* HfO$_5$PbSi (space group C2/c): r2SCAN meta-GGA (remark: doubtful) electron effective mass m* 1.38 m₀
* CoRh$_5$ (space group P4/mmm), -1% uniaxial strain parallel to [001]: MACE-MPA-0 (machine-learned potential) V/N 14 Å^3/atom
* Mo$_2$V (space group P2$_1$/m): PET-OMat-S (machine-learned potential) Voigt–Reuss–Hill shear modulus 83.81 GPa, VRH-averaged elastic modulus E 224.1 GPa, ΔE relative to I4/mmm 34.96 meV atom⁻¹, Hill-averaged Poisson ratio 0.337, longitudinal sound velocity v$_l$ (polycrystalline) 6.162 km s⁻¹, polycrystalline transverse sound velocity 3.056 km s⁻¹
* S$_5$TiZr$_4$ (space group C2/m): BLYP density of states within about 0.2 eV of the Fermi energy 0.608 states/eV per atom
* Cu$_2$Ir$_3$Ni (space group P4mm): PET-OMat-S (machine-learned potential) (remark: without LO-TO splitting) top zone-centre optical mode 246 1/cm
* AgY (space group Cmcm): optB88-vdW formation energy per atom -0.3 eV atom⁻¹ [experiment: AgY (Pm-3m): formation enthalpy = -53.6 kJ/mol]
* As$_3$Be$_4$Cs (space group P4/mmm): MACE-MPA-0 (machine-learned potential) elastic constant C$_{44}$ 25.20 GPa, Hill-averaged Poisson ratio 0.250, longitudinal sound velocity v$_l$ (polycrystalline) 4.159 km s⁻¹, polycrystalline transverse sound velocity 2.402 km s⁻¹, Debye temperature from elastic constants 297.7 K
* TiCo2Al5 (space group I4/mmm): BEEF-vdW V/N 14 Å^3/atom
* ClFNa (space group I4/mmm): r2SCAN-L calculated band gap 2.0 eV
* FeSi-type CoGe, (111) biaxial strain, ε = -0.75%: r2SCAN meta-GGA E$_{strained}$ − E$_{unstrained}$ 1.522 meV atom⁻¹, average in-plane normal stress (+ tensile, − compressive) -2.581 GPa
* EuF$_3$ (space group P6$_3$/m): HSE06 hybrid DFT magnetic moment 1.5 μ_B/atom
* GdAu2Pb (space group Fm-3m): TASK density of states within about 0.2 eV of the Fermi energy 0.342 states/eV per atom, average band velocity magnitude at E$_F$ 10.34 10⁵ m/s, spin polarization around the Fermi energy -3.43 %, max. atomic spin moment m$_s$ 6.815 μB
* Ba2AlNbO6 (space group Fm-3m): HSE06 hybrid DFT (remark: doubtful) hole effective mass (harmonic mean over directions) 1.200 m₀
* Se$_3$Zr (space group Cmcm): r2SCAN+D3(BJ) formation energy per atom -1.2 eV atom⁻¹
* CdI$_6$Mg$_2$ (space group C2/m), at p = 4 GPa: DFT-LDA V/N 29 Å^3/atom
* laitakarite (Bi$_4$Se$_3$), (10$\bar{1}$0) biaxial strain, ε = -2%: rVV10 E$_{strained}$ − E$_{unstrained}$ 4.587 meV atom⁻¹, average in-plane normal stress (+ tensile, − compressive) -1.222 GPa
* alpha-PbO2-type H$_2$Mg, -0.8% uniaxial strain parallel to [010]: MACE-MPA-0 (machine-learned potential) E$_{strained}$ − E$_{unstrained}$ 0.144 meV atom⁻¹, uniaxial stress (+ tensile, − compressive) -0.578 GPa
* Al$_6$NbRu$_2$ (space group Fmmm): mBEEF calculated band gap 0.0 eV
* CdGeLi$_2$S$_4$ (space group I$\bar{4}$2m): PET-MAD-S 1.6 (machine-learned potential) V/N 21 Å^3/atom [experiment: CdGeLi2S4 (Pmn21): volume = 21.10 Å³/atom (296 K, diffraction)]
* Rb2MnFeC6N6 (space group Fm-3m): optB86b-vdW+SOC magnetic moment 0.1 μ_B/atom
* MgO (space group Pm$\bar{3}$m): HSE06+BSE n(589 nm) with excitonic effects 1.968 [experiment: MgO (Fm-3m): refractive index = 1.737 (polycrystal, at 587.6 nm, hot-pressed, Irtran 5)]
* GeSn2Zn3O6 (space group P4mm), at 3 GPa: DFT-LDA calculated direct gap E$_g$,dir 1.799 eV
* In$_3$Mg$_2$Y (space group Cmmm): r2SCAN meta-GGA density of states within about 0.2 eV of the Fermi energy 0.392 states/eV per atom
* Mn2RuGa (space group P4/mmm), at 2 GPa: MACE-MPA-0 (machine-learned potential) (remark: doubtful: it relaxed to a cell whose proportions differ from the given one's by over 8%) V/N 13 Å^3/atom
* HfO$_6$Pb$_2$Ti (space group Fm$\bar{3}$m): DFT-LDA V/N 13 Å^3/atom
* Mg2CuAl (space group P63/mmc): DFT (PBEsol) density of states within about 0.2 eV of the Fermi energy 0.309 states/eV per atom
* GaHf$_4$O$_8$ (space group F$\bar{4}$3m): HSE03 density of states within about 0.4 eV of the Fermi energy 0.215 states/eV per atom
* LiVPtCd (space group F-43m): r2SCAN+rVV10 electron effective mass m* 0.44 m₀
* AlAsMgSe (space group R3m): BEEF-vdW hole effective mass (harmonic mean over directions) 0.269 m₀
* CoNiPt$_2$ (space group P$\bar{6}$m2): DFT-LDA magnetic moment 0.8 μ_B/atom
* FeInSc$_3$ (space group Pm$\bar{3}$m), at the lattice parameters of La$_3$FeIn: r2SCAN meta-GGA density of states within about 0.2 eV of the Fermi energy 0.719 states/eV per atom, max. atomic spin moment m$_s$ 1.964 μB
* Mo$_4$ScW (space group C2/m), -2% uniaxial strain parallel to [001]: r2SCAN meta-GGA first-shell W bond distance (max.) 2.781 Å, average lateral strain 0.496 %